{"formula": "Cd3Te2Se", "sg": "Cc", "xc": "HSE06", "computed minimum direct band gap [eV]": 1.47, "computed Eg (with SOC) [eV]": 1.23}
{"formula": "La3AgSnSe7", "sg": "P6_3", "xc": "HSE06", "computed minimum direct band gap [eV]": 2.33, "computed Eg (with SOC) [eV]": 2.11}
{"formula": "MgZn2Te3", "sg": "Cc", "xc": "HSE06", "computed minimum direct band gap [eV]": 2.52, "computed Eg (with SOC) [eV]": 2.22}
{"formula": "NaInSi2O6 clinopyroxene", "xc": "HSE06", "computed minimum direct band gap [eV]": 5.74, "computed Eg (with SOC) [eV]": 5.60}
{"formula": "Bi3SbSe6", "sg": "R3m", "xc": "HSE06", "computed minimum direct band gap [eV]": 0.67, "computed Eg (with SOC) [eV]": 0.10}
{"formula": "SiTe2", "sg": "Fdd2", "xc": "HSE06", "computed minimum direct band gap [eV]": 1.89, "computed Eg (with SOC) [eV]": 1.68}
{"formula": "MgP2", "sg": "P4_32_12", "xc": "HSE06", "computed minimum direct band gap [eV]": 2.23}
{"formula": "La3BiO6", "sg": "Ibca", "xc": "HSE06", "computed minimum direct band gap [eV]": 4.03, "computed Eg (with SOC) [eV]": 3.66}
{"formula": "BiW7(P2O7)8", "sg": "P-1", "xc": "r2SCAN+U", "computed minimum direct band gap [eV]": 1.46}
{"formula": "CdSiN2", "sg": "Pna2_1", "xc": "HSE06", "computed minimum direct band gap [eV]": 3.39, "computed Eg (with SOC) [eV]": 2.85}
{"formula": "CuBSeS", "sg": "I2_12_12_1", "xc": "HSE06", "computed minimum direct band gap [eV]": 2.58, "computed Eg (with SOC) [eV]": 2.56}
{"formula": "Ca3SnSe4", "sg": "R-3m", "xc": "r2SCAN+rVV10", "computed minimum direct band gap [eV]": 1.81}
{"formula": "SrHf(BO3)2", "sg": "R-3", "xc": "HSE06", "computed minimum direct band gap [eV]": 7.19, "computed Eg (with SOC) [eV]": 7.08}
{"formula": "Bi3NbO7", "sg": "C222_1", "xc": "HSE06", "computed minimum direct band gap [eV]": 3.16, "computed Eg (with SOC) [eV]": 2.84}
{"formula": "ZnMoO4", "sg": "P2/c", "xc": "HSE06", "computed minimum direct band gap [eV]": 3.55, "computed Eg (with SOC) [eV]": 3.54, "measured": "band gap 3.22 eV (wolframite)"}
{"formula": "Mg2Ga2Se4S", "sg": "P-3m1", "xc": "HSE06", "computed minimum direct band gap [eV]": 1.63}
{"formula": "ErBi2O4I", "sg": "P4/mmm", "xc": "HSE06", "remark": "4f levels left out", "computed minimum direct band gap [eV]": 2.72}
{"formula": "Ag16Cd7TcSi8O32", "sg": "P1", "xc": "HSEsol", "computed minimum direct band gap [eV]": 1.20, "density [g/cm3]": 6.62, "decomposition energy ΔEd (compound minus competing phases) [meV atom⁻¹]": 120}
{"formula": "Hf2ZrN4", "sg": "Cmcm", "xc": "HSE06", "computed minimum direct band gap [eV]": 1.00, "computed Eg (with SOC) [eV]": 0.74}
{"formula": "K2Ca2Si2O7", "sg": "P63/mcm", "xc": "HSE06", "computed minimum direct band gap [eV]": 4.55}
{"formula": "CuVO3", "sg": "C2/c", "xc": "HSE06", "computed minimum direct band gap [eV]": 2.12}
{"formula": "CaSn2O5", "sg": "Cmcm", "xc": "HSE06", "computed minimum direct band gap [eV]": 3.36, "computed Eg (with SOC) [eV]": 3.29, "density [g/cm3]": 5.23, "decomposition energy ΔEd (compound minus competing phases) [meV atom⁻¹]": 80}
{"formula": "CrTaO4", "sg": "I41md", "xc": "HSE06", "computed minimum direct band gap [eV]": 4.06, "density [g/cm3]": 7.59, "decomposition energy ΔEd (compound minus competing phases) [meV atom⁻¹]": -17, "measured": "CrTaO4 (alloy, P42/mnm): band gap 2.82 eV (UV-vis diffuse reflectance)"}
{"formula": "α-MnMoO4-type CrVO4", "xc": "r2SCAN+U", "computed minimum direct band gap [eV]": 2.44}